Simulation summary

[LDA] rock-salt KBr in Fm-3m: computed smallest valence-to-conduction band gap at the same k-point = 3.911 eV [experiment: band gap = 7.5 eV (rock-salt, approximate)]
[PBE] ZrMnNi in Amm2: cell length a = 7.996 angstrom, b-axis length = 4.922 angstrom, unit cell dimension c = 8.723 angstrom
[PBE] Sn6PbSi3 in Cm, -4.5% uniaxial strain along [100]: density of states within about 0.2 eV of the Fermi energy = 0.051 states/eV per atom
[PBE] Fe2Co2PtNi3 in P4mm, -3% uniaxial strain along [001]: cell length a = 3.672 angstrom, unit cell dimension c = 6.958 angstrom, density ρ = 10.63 g/cm^3, mean nearest-neighbour distance = 2.488 angstrom, d_min(Fe–first shell) = 2.455 angstrom, distance from Fe to its farthest first-shell neighbor = 2.619 angstrom
[r²SCANh] CuSbPBr in P3m1, on the lattice of CuSbPI: computed band-gap energy = 0.60 eV
[PBE0] cubic ZrO2 in Fm-3m, at 3 GPa: computed smallest valence-to-conduction band gap at the same k-point = 6.192 eV [experiment: ZrO2 (monoclinic, P21/c) at ambient pressure: smallest direct gap = 5.3 eV (electron energy loss spectroscopy)]
[PBEsol] Al2TaBiO8 in P2: computed band-gap energy = 1.56 eV
[PET-OMAD-S+D3(BJ) (machine-learned potential)] ordered Hg0.5Zn0.5S in P3m1: arithmetic mean of the Voigt and Reuss shear moduli = 21.06 GPa, VRH-averaged elastic modulus E = 57.42 GPa, C11 = 92.40 GPa, C12 = 55.17 GPa, C13 = 52.29 GPa, C33 = 131.4 GPa
[PBE0@PBE] In2GaN3 in P-3m1, +2.25% biaxial strain in the (10-10) plane: computed band-gap energy = 1.96 eV
[r²SCAN] beta-Sn3N4: computed band-gap energy = 0.56 eV [experiment: Sn3N4 (γ, spinel, Fd-3m): band gap = 1.55 eV]
[HSE06@PBE] Li5AgCl6 in C2/m: computed smallest valence-to-conduction band gap at the same k-point = 5.366 eV
[SevenNet-0 (machine-learned potential)] cubic VN, on the lattice of VC: C11 = 384.8 GPa, C12 = 201.5 GPa, C44 = -39.23 GPa [experiment: VN (cubic, Fm-3m): C11 = 530 GPa (epitaxial single-crystal film on MgO(001), 1.2 um thick, SAW velocity directional variation), C12 = 142 GPa (epitaxial single-crystal film on MgO(001), 2.6 um thick, SAW velocity directional variation), C44 = 132 GPa (epitaxial single-crystal film on MgO(001), 2.6 um thick, SAW velocity directional variation)]
[PBEsol] ordered Cd0.25Hg0.75Te in P-4m2: ΔEf = -0.20 eV per atom
[PBEsol] Ir3Rh in C2/m, +2.25% shear strain between [100] and [010]: density of states within about 0.2 eV of the Fermi energy = 0.976 states/eV per atom, strain energy = 4.301 meV per atom, shear component of the stress tensor = 4.364 GPa
[LDA] ThOs2Si2 in I4/mmm, +3% uniaxial strain along [001]: density of states within about 0.2 eV of the Fermi energy = 0.558 states/eV per atom
[r²SCAN] Ag2CdPb in Fm-3m, on the lattice of Li2CdPb: density of states within about 0.2 eV of the Fermi energy = 0.286 states/eV per atom, Fermi velocity averaged over the Fermi surface = 12.22 10⁵ m/s
[PBE] LaNiBN in P4/nmm, +2.4% biaxial strain in the (110) plane, other dimensions held: density of states within about 0.2 eV of the Fermi energy = 0.458 states/eV per atom
[PET-OMat-S (machine-learned potential)] RuSi2 in Fm-3m, on the lattice of CoSi2: incompressibility = 359 GPa
[PBE] inverse spinel MgGa2O4 in Imma, -0.8% uniaxial strain along [010]: volume = 10.5 Å^3/atom
[RPBE] TiTe2, atomically thin sheet: wavenumber of the lowest-lying optical phonon at the Brillouin zone centre (negative if imaginary) = 90.38 cm⁻¹
[RPBE] wurtzite GaSb, started as wurtzite: volume = 31.6 Å^3/atom
[SevenNet-0 (machine-learned potential)] Cu2PF in P-4m2: C44 = 9.76 GPa, Poisson's ratio νH in the Hill approximation = 0.417, polycrystalline longitudinal elastic wave velocity vl = 4.612 km s⁻¹, aggregate shear-wave velocity VS = 1.742 km s⁻¹, Debye temperature ΘD from the average sound velocity = 248.2 K
[PBE] CdZnSSe in P3m1: ΔEf = -0.65 eV per atom
[PET-OMat-S (machine-learned potential)] CaCu5-type LaNi5 in P6/mmm, -1.6% biaxial strain in the (0001) plane: volume = 13.9 Å^3/atom [experiment: unstrained LaNi5 (P6/mmm): volume = 14.42 Å³/atom (diffraction)]